Calculated properties

Compound & Space group & Case & Method & Remark & Result & expt. \\
\hline
AgWHf2 & No. 123 & - & LDA & - & atomic volume 17.9 Å^3/atom & - \\
CoSn2 (cobalt distannide) & No. 225 & (001) plane strained biaxially by +0.5% & HSE06 & - & frequency of the lowest Γ-point optical mode (negative values denote imaginary frequencies) 145.7 cm^-1 & - \\
CuNiCoTa & No. 47 & - & r²SCAN & - & DOS within ~0.2 eV of E_F 1.218 states/eV per atom; average v_F 2.000 10⁵ m/s & - \\
AuAg2MnS4 & No. 121 & - & PBEsol & - & enthalpy of formation -0.15 eV/atom & - \\
C2HgN2 & I-42d & - & PET-OMAD-S+D3(BJ) (machine-learned potential) & without LO-TO splitting & highest Γ-point phonon frequency 2227 cm^-1 & highest zone-centre phonon 2194 cm⁻¹ (infrared spectroscopy) \\
AlMgCu6 & No. 225 & - & WC & - & enthalpy of formation -0.12 eV/atom & - \\
Al3AsSb2 & P3m1 & -0.8% biaxial strain in the (0001) plane & Hartree-Fock & - & calculated minimum direct energy gap 6.374 eV & - \\
Ga2Ge & No. 12 & - & PBEsol & doubtful: the cells may differ in a second way, such as a distortion that only some of them made, so their differences needn't come from the stated change & density 6.502 g/cm^3; mean nearest-neighbor separation 2.771 angstrom; a-axis lattice constant 5.262 angstrom; unit-cell parameter b 2.794 angstrom; c lattice constant 7.481 angstrom; conventional unit cell angle β 99.96 degrees & - \\